formula  symmetry  case  functional  remark  result  measured
Pb2SnS3  Pmmn  -0.5% biaxial strain in the (001) plane  PET-OMAD-S (machine-learned potential)  -  energy relative to the unstrained cell 0.593 meV/atom; mean in-plane stress, positive in tension -0.759 GPa  -
triclinic Ni₂PtPdSi₄  P1  P1 ordering, 67% unlike pairs  BEEF-vdW  -  density of states within about 0.4 eV of the Fermi level 0.311 states/eV per atom  -
AgInSe2  R-3m  -  HISS  doubtful  computed smallest direct gap 0.687 eV  AgInSe2 (chalcopyrite, I-42d): band gap 1.2 eV (direct)
tetragonal GaCd₂LiS₄  I4̄  -  rev-vdW-DF2  -  computed smallest direct gap 1.843 eV  -
BeZnTe2  Pm  -  HSE06 hybrid DFT  -  computed smallest direct gap 2.764 eV  -
monoclinic BiLuO₄  P2₁/c  +1% uniaxial deformation along [001]  DFT (PBEsol)  -  volume 13.0 Å³ per atom  -
tetragonal ordered Zr₀.₅Ti₀.₅Ir₂Cu  P4/mmm  at a pressure of 6 GPa  r2SCAN meta-GGA  -  lattice constant a 3.938 Å; lattice constant c 14.54 Å; density 15.25 g/cm³; mean distance to the nearest neighbour 2.660 Å; shortest distance from Cu to its first shell of neighbours 2.624 Å; longest distance from Cu to its first shell of neighbours 2.785 Å  -
monoclinic C₂H₁₀N₂OS₃W  P2₁/c  -  MN12-SX  -  computed smallest direct gap 3.563 eV  -
monoclinic GaAsAl₄N₂P₄  Cm  -  DFT (PBEsol)  doubtful  mean electronic relative permittivity 9.894; long-wavelength refractive index (mean over directions) 3.146  -
tetragonal InTa₂  I4/mmm  -  RPA@r²SCAN  -  energy of formation 0.07 eV per atom  -
orthorhombic NbKO₃  Amm2  at a pressure of 10 GPa  DFT (PBEsol)  -  volume 12.1 Å³ per atom  NbKO3 (Amm2) at ambient pressure: volume 12.94 Å³/atom (diffraction)
Al2O3  Pbcn  -  DFT (PBEsol)  -  volume 8.4 Å³ per atom  Al2O3 (R-3c): volume 8.47 Å³/atom (300 K, diffraction)
YIr2Si2  P4/nmm  +2.4% uniaxial strain along [001]  PET-OMat-S (machine-learned potential)  -  volume 17.0 Å³ per atom  unstrained YIr2Si2 (P4/nmm): volume 16.12 Å³/atom (293 K, diffraction)
orthorhombic Pt₂Mg₄YSr  Amm2  -1% uniaxial deformation along [100]  r2SCAN meta-GGA  -  volume 22.9 Å³ per atom  -
orthorhombic Pt₈MoTa  Cmmm  -  PET-OMAD-S (machine-learned potential)  -  energy of formation -0.30 eV per atom  -
Sr2NiO4  I4/mmm  spins alternating (101) planes  DFT (PBEsol)  -  density of states within about 0.4 eV of the Fermi level 1.059 states/eV per atom; largest spin moment on one atom 0.134 μB; energy relative to the ferromagnetic start -0.87 meV per Ni atom  -
GdCuSTe  R-3m  +0.5% uniaxial strain along [0001]  DFT (PBEsol)  -  computed band gap 0.48 eV  -
hexagonal BiPbRb  P6₃mc  +3% equibiaxial strain in (112̄0), other strain components zero  r2SCAN meta-GGA  -  computed smallest direct gap 0.467 eV  -
orthorhombic Mn₂B  Fddd  +3% isotropic strain within the (100) plane  DFT (PBEsol)  -  computed band gap 0.00 eV  unstrained Mn2B (phase not stated): band gap 0 eV (a metal, no gap)
monoclinic ScHOSe  P2₁/m  -  SevenNet-0 (machine-learned potential)  without LO-TO splitting  top optical phonon 3594 cm⁻¹  -
HfZr3Sb2As2  P3m1  -  r2SCAN meta-GGA  -  volume 22.2 Å³ per atom  -
monoclinic C₂H₄N₂O₂  P2₁/c  -  PBEsol+D3(BJ)  -  computed band gap 3.49 eV  -
rhombohedral CuCN₂  R3̄m  -  RPA@r²SCAN  -  energy of formation 0.49 eV per atom  -
rhombohedral MnF₆  R3̄  -  HSE06+D3(BJ)  -  computed band gap 1.66 eV  -